First-principles data

In3N2P (P3m1), neutral In vacancy (site 6 of 6), 36-atom cell, from the pure elements / r2SCAN+SOC (remark: doubtful: it includes the strain energy of another functional's geometry) / defect formation energy: 5.02 eV
KRhSSe (C2/m, no. 12) / HSE06 / shear modulus (Hill average): 35.76 GPa / Young's modulus (Hill average): 90.61 GPa / energy of mixing from KRhSe2 and KRhS2 in the P-3m1 structure: 12.10 meV/atom / Poisson's ratio (Hill average): 0.267 / longitudinal speed of sound in a polycrystal: 4.793 km/s / transverse speed of sound in a polycrystal: 2.703 km/s
AlNi₅(10-10) surface (P-62m, no. 189), 7.4 Å thick film / LDA (remark: doubtful: it includes the strain energy of another functional's geometry) / surface energy: 3.37 J/m2
CoHf₂Zr (Cmc2₁, no. 36) / PBEsol / energy of formation: -0.23 eV/atom
In6P4AsSb (C2), neutral P vacancy (site 3 of 4), 36-atom cell, from the pure elements / HSE06 (remark: doubtful: it includes the strain energy of another functional's geometry) / defect formation energy: 2.82 eV
BFeIr (Fdd2, no. 43) / r2SCAN / lattice constant a: 8.592 Å / lattice constant b: 9.990 Å / lattice constant c: 6.525 Å
A15 Cr₃Ir, Ir-site Co (Co(Ir)), Co doping level: 25% / PBEsol / density of states within about 0.4 eV of the Fermi level: 1.315 states/eV per atom
NiPd₄Pt₄ (I4/mmm, no. 139) / EAM (force field) / bulk modulus: 263 GPa
scheelite-type scandium vanadate, Sc-site In (In(Sc)), 1 out of 4 / evGW0@r2SCAN / calculated widest gap near the Fermi level: 4.434 eV / calculated gap between filled and empty levels: 4.434 eV; vs experiment: undoped ScVO4 (I41/amd): optical gap = 3.49 eV (77 K, lowest band of the luminescence excitation spectrum)
ZrMo3S7Te (P3m1), neutral S vacancy (site 6 of 7), 36-atom cell, from the pure elements / r2SCAN+D3(BJ) / defect formation energy: 3.64 eV
Ca₂Fe₂Ge₂N (C2/m, no. 12) / BEEF-vdW / density of states within about 0.4 eV of the Fermi level: 0.523 states/eV per atom
Ba₃FeO₉Sn₂ (P-3m1, no. 164) / vdW-DF-cx / density of states within about 0.4 eV of the Fermi level: 0.145 states/eV per atom / spin polarisation near the Fermi level: 32.08 % / largest spin moment on one atom: 3.216 μB
LaSi₄Y₃ (Amm2, no. 38) / r2SCAN / mean distance from Y to its 6 nearest neighbours: 3.023 Å
BrCl₃Cs₂Yb (Immm, no. 71) / PET-OMat-S (machine-learned potential) / highest zone-centre vibration of the computed cell: 239.9 cm⁻¹ / energy of mixing from Cs2YbCl4 and Cs2YbBr4 in the I4/mmm structure: 13.17 meV/atom
AsSc₄Te₃ (I4/mmm, no. 139) / r2SCAN / calculated band gap: 0.00 eV
rocksalt indium arsenide(110) surface, 12.0 Å thick film / PBEsol+D3(BJ) (remark: doubtful: it includes the strain energy of another functional's geometry) / surface energy: 1.01 J/m2; vs experiment: InAs (F-43m): surface energy = 0.43 J/m² (single crystal, (110) face, indentation)
Nb₄NiP(101) surface (P4/mcc, no. 124), 3.8 Å thick film / PBEsol / work function: 4.09 eV
SeTeW (C2/m, no. 12), 2D sheet, 2-layer / vdW-DF / calculated band gap: 0.00 eV
AlNbRhRu(110) surface (P4mm, no. 99), 8.5 Å thick film / PBEsol / surface energy: 2.33 J/m2
ClI₂Rh, 2D sheet / HSE06 / electron affinity: 4.15 eV
CInNbTa (P-6m2, no. 187), neutral antisite Ta on the In sublattice (Ta(In)) (next to 6 In and 6 Ta), 32-atom supercell, elemental reference states / r2SCAN / defect formation energy: 0.23 eV
TaH2 (Fm-3m), (111) surface, 10.4 Å film / MACE-MPA-0 (machine-learned potential) / surface energy: 1.04 J/m2
GaInSe₃ (P2₁/m, no. 11) / rVV10 / lattice constant a: 6.959 Å / lattice constant b: 3.967 Å / lattice constant c: 10.65 Å
barium zirconate (I4/mcm, no. 140), Zr-site Ir (Ir(Zr)), 1 out of 6 / PBEsol / substitution energy: 8.27 eV
Hf2Zr2Ti3N7 (R3m), Pb substituting for Ti (site 3 of 3), 16.7% Pb / r2SCAN / density of states within about 0.4 eV of the Fermi level: 0.310 states/eV per atom
BrCl₅Rb₂Ru(100) surface (I4mm, no. 107), 14.1 Å thick film / SevenNet-0 (machine-learned potential) / surface energy: 0.07 J/m2
NS₃Se₃Y₈ (R-3m, no. 166), neutral interstitial Y (Yᵢ), 30-atom supercell / HSE06 / density of states within about 0.4 eV of the Fermi level: 0.352 states/eV per atom
AgAl₃Ni₂ (P4/mmm, no. 123), neutral Al monovacancy (V(Al)) (8-fold site), 24-atom supercell / r2SCAN / density of states within about 0.4 eV of the Fermi level: 0.398 states/eV per atom
FeGeRh₂ (I4/mmm, no. 139) / PBEsol+SOC / net moment: 0.92 μB/atom; vs experiment: FeGeRh2 (phase not stated): saturation moment per atom = 0.547 μB (77 K, in 3 kOe)
SrCd2, (110) film, about 11 Å thick, with Mg for the outermost Cd / HSE06 / work function: 3.03 eV
B2 ErZn(110) surface, 7.4 Å thick film / MACE-MPA-0 (machine-learned potential) / surface energy: 1.02 J/m2
Cd6SSe2Te3 (Pmm2), Cl substituting for Se, 1 in 4 / PBEsol (remark: doubtful: it includes the strain energy of another functional's geometry) / substitution energy: 0.38 eV